According to PBE0@PBE, Li2InAlTe4 [I-4] has a calculated smallest direct gap of 3.316 eV.
At the HSE06@PBE level, monoclinic ordered Ga0.25Al0.75N [Pm] ([100] axis strained uniaxially by +3.6%) shows a calculated smallest direct gap of 4.587 eV. Experiment gives Ga0.25Al0.75N (alloy, wurtzite, P63mc) a band gap of 5.25 eV (film, 300 K, deep-UV photoluminescence).
At the PBE level, MgZnO2 [P3m1] (-3% uniaxial strain along [0001]) shows a calculated smallest direct gap of 1.763 eV. When MgZnO2 (alloy, P63mc) is measured, the band gap is 4.5 eV (film).
According to PBE, orthorhombic Hg3 Pb2 Se1 Te4 [Imm2] (+1.2% shear deformation between [001] and [100]) has a calculated smallest direct gap of 0.644 eV.